Computed values

compound, space group, system, lab value, method, remark, result
ordered In0.75Ga0.25P0.5As0.5, R3m, "substitutional Se on the As site (next to 3 Ga and 1 In), on 1 of 8 sublattice sites", -, r2SCAN, -, substitution energy 0.30 eV
MgZn2O3, I-4m2, "neutral vacant O site (next to 4 Zn), biaxially strained by -2.4% in the (001) plane, supercell of 30 atoms, pure-element chemical potentials", -, PBE, doubtful: it includes the strain energy of another functional's geometry, defect formation energy 3.15 eV
LaCuOS, P4/nmm, -, volume = 17.00 Å³/atom (diffraction), r2SCAN, -, volume 16.9 Å³/atom
ordered PtGe0.5Si0.5, P2_1, -, -, PET-MAD-S 1.6 (machine-learned potential), doubtful; without LO-TO splitting, top optical phonon 371 cm-1